Computed values

LAK predicts that the (10-10) surface of wurtzite magnesium sulfide (space group #186) (3.5 Å thick) has a calculated band-gap energy of 4.18 eV.

hybrid DFT (HSE06) gives Al4AsSb3 (space group P-43m) a calculated band-gap energy of 1.41 eV.

hybrid DFT (HSE06) predicts that the (11-20) surface of Hg₃SeTe₂ (space group #156) (9.0 Å thick) has a calculated band-gap energy of 1.22 eV.

DFT (PBE) gives a film, in (111) orientation, of titanium (thickness ≈ 14 Å, Ta substituted for the outermost Ti) a calculated band-gap energy of 0.00 eV.

PBE0@PBE gives AlInO₃ (space group #8) a calculated band-gap energy of 4.33 eV.

HSE06@PBE predicts that the (10-10) surface of wurtzite AlN (space group P63mc) (8.1 Å film) has a calculated band-gap energy of 3.73 eV. When bulk AlN (P63mc) is measured, the band gap is 6.19 eV (7 K).

DFT (PBE) gives the (0001) surface of alpha-quartz-type carbon dioxide (4.6 Å thick) a calculated band-gap energy of 5.45 eV.

r2SCAN+rVV10 predicts that tin monoxide (space group #31) has a calculated band-gap energy of 1.53 eV. In the lab, SnO (P4/nmm) shows a band gap of 0.7 eV (indirect, optical absorption).

rev-vdW-DF2 gives an ultrathin sheet of Mo₃Se₅Te (space group #8) (1 layer thick) a calculated band-gap energy of 1.43 eV.

hybrid DFT (HSE06) gives BiGe₂SbTe₅ (space group #8) (remark: doubtful: the gap is so narrow that the bands may be crossed or inverted) a calculated band-gap energy of 0.14 eV.

DFT (PBE) predicts that CdSeSn₂Te₂ (space group #11) has a calculated band-gap energy of 0.00 eV.

DFT (PBEsol) gives the (100) surface of As₂In₃P (space group #44) (4.3 Å thick) a calculated band-gap energy of 1.56 eV. In the lab, bulk As2In3P (alloy, F-43m) shows a band gap of 0.7 eV (0 K, transmission edge and photoluminescence).

hybrid DFT (HSE06) gives ordered Sc₀.₅In₀.₅N (space group #123) a calculated band-gap energy of 1.67 eV.

BLYP gives the (001) surface of rocksalt tin selenide (space group #225) (6.0 Å thick) a calculated band-gap energy of 1.04 eV. As measured, bulk SnSe (orthorhombic (GeS-type, Pnma)) has a band gap of 0.99 eV (single crystal, 20 K, x-polarised optical absorption).

DFT (PBEsol) predicts that KH (space group Fm-3m) has a calculated band-gap energy of 3.25 eV.

DFT (PBE) predicts that the (010) surface of mohite (dicopper tin trisulfide) (11.6 Å thick) (remark: doubtful: the gap is so narrow that the bands may be crossed or inverted) has a calculated band-gap energy of 0.09 eV.